Calculated properties

Calculations on rhombohedral zinc aluminum sulfide in No. 166 with r²SCANh yield an atomic volume of 20.5 A^3/atom. When ZnAl2S4 (Fd-3m) is measured, the volume is 17.88 Å³/atom (diffraction). Calculations on trigonal NaVWO6 in No. 149 with DFT-r2SCAN yield an atomic volume of 12.4 A^3/atom. With r²SCAN+rVV10, we obtain for trigonal Cd4I7Cl in No. 156 a theoretical smallest valence-to-conduction band separation at the same k-point of 2.57 eV. Calculations on Fe3Cr8S16 in I-42d with DFT-r2SCAN yield a ΔEf of -0.93 eV/atom. With DD-r²SCANH with spin-orbit coupling, we obtain for Rb2Zn2W3O12 in R3 a theoretical band-gap energy of 7.57 eV. With r²SCAN+D4, we obtain for tetragonal Hg2BrCl in No. 107 a crystallographic density Dx of 7.35 g cm⁻³ and a decomposition energy (negative if stable) of 3 meV per atom. Calculations on trigonal RbBe2F5 in No. 157 with r²SCAN+rVV10 yield a magnetic moment of 0.00 μ_B/atom. With DFT-r2SCAN, we obtain for Sc3Be2Si4 in P-62m a ΔEf of -0.62 eV/atom. With r²SCAN+U, we obtain for MnFe2O4 in Imma an energy of the FM state above the lowest magnetic order (collinear or noncollinear) of 282 meV per magnetic atom. Calculations on Li2CrO3 in C2/c (gap: own, wavelength: 589, thickness: 500) with r²SCAN+U with independent particles and r²SCAN+U's gap, where absorption reaches 1 per μm (remark: by direct transitions alone, 0.39 eV above the indirect gap) yield a photon energy at which the absorption coefficient reaches 1 μm⁻¹ of 2.26 eV. Calculations on monoclinic CaNi(SeO3)2 in No. 15 with r²SCAN+U yield a site magnetic moment (max.) of 1.70 μB, a saturation magnetisation μ_0M_s of 0.00 T and a ferromagnetic stabilization energy relative to the lowest competing magnetic order of -1 meV per magnetic atom. Calculations on cubic K3TaTe4 in No. 217 with DFT-PBE yield a magnetic moment of 0.00 μ_B/atom. Calculations on monoclinic LiFeSi2O6 in No. 4 with r²SCAN+U yield a site magnetic moment (max.) of 3.87 μB, a saturation magnetisation μ_0M_s of 0.00 T and a ferromagnetic stabilization energy relative to the lowest competing magnetic order of -26 meV per magnetic atom. Calculations on cubic K2HgTe in No. 225 with DFT-HSE06 yield a theoretical smallest valence-to-conduction band separation at the same k-point of 2.37 eV. Calculations on Mg2ZnSb2 in P3m1 with r²SCAN+rVV10 yield a magnetic moment of 0.00 μ_B/atom. With G0W0 with the Bethe-Salpeter equation (from r²SCAN), we obtain for trigonal CaAgBr3 in No. 164 a theoretical Eg^opt (G0W0+BSE) of 2.92 eV, a lowest direct exciton energy (G0W0+BSE) of 2.92 eV and a theoretical Eb of the optical-gap exciton of 0.80 eV. With rev-vdW-DF2, we obtain for monoclinic Li2CaThSe4 in No. 6 a magnetic moment of 0.00 μ_B/atom. Calculations on tetragonal calcium metastannate in No. 140 with DFT-HSE06 yield an atomic volume of 12.5 A^3/atom. Experimentally, CaSnO3 (Pm-3m) has a volume of 10.97 Å³/atom (diffraction). With DFT-r2SCAN, we obtain for cubic GdAg6Zn in No. 225 a ΔEf of 0.06 eV/atom. With rev-vdW-DF2, we obtain for monoclinic As2TeSe2 in No. 12 a crystallographic density Dx of 5.63 g cm⁻³ and a decomposition energy (negative if stable) of 1 meV per atom. Calculations on tetragonal sodium manganese(III) oxide in No. 141 with r²SCAN+U yield a bulk modulus B of 114 GPa. Calculations on orthorhombic dipotassium triselenide in No. 36 with DFT-r2SCAN yield an atomic volume of 31.0 A^3/atom. In the lab, it shows a volume of 30.89 Å³/atom (diffraction). Calculations on monoclinic Na3AsF6 in No. 12 with DFT-r2SCAN yield a static k value of 5.1. Calculations on monoclinic Rb3K5Be8O12 in No. 6 (compare: mixture) with DFT (LDA) yield a volume in the local-density approximation of 14.02 A^3/atom and a LDA formation energy of -2.372 eV/atom. With r²SCAN+U, we obtain for Mn2O3 in C2/c a crystallographic density Dx of 5.06 g cm⁻³ and a decomposition energy (negative if stable) of 34 meV per atom. As measured, Mn2O3 (Ia-3) has a density of 4.81 g/cm³ (given as specific gravity). With DFT-HSE06, we obtain for hexagonal hafnium oxysulfide in No. 186 a theoretical band-gap energy of 2.98 eV. With r²SCAN+rVV10, we obtain for orthorhombic CrBrCl in No. 36 a crystallographic density Dx of 3.79 g cm⁻³, a decomposition energy (negative if stable) of 7 meV per atom and a cohesive energy of 3.39 eV/atom. With r²SCAN+U+rVV10, we obtain for orthorhombic LiNiWCl6 in No. 17 a theoretical smallest valence-to-conduction band separation at the same k-point of 3.27 eV. With r²SCAN+rVV10, we obtain for GdHBr in R3m a magnetic moment of 2.67 μ_B/atom. With DFT-r2SCAN, we obtain for KCrSe in P4/nmm a magnetic moment of 0.00 μ_B/atom. Calculations on vacancy-ordered double perovskite cesium hexaiodoplatinate(IV) with r²SCAN+rVV10, under hydrostatic pressure yield a bulk modulus K under hydrostatic loading of 15 GPa. Calculations on orthorhombic KMgMoF6 in No. 51 with DFT-r2SCAN yield a site magnetic moment (max.) of 1.66 μB, a saturation magnetisation μ_0M_s of 0.00 T and a ferromagnetic stabilization energy relative to the lowest competing magnetic order of -113 meV per magnetic atom.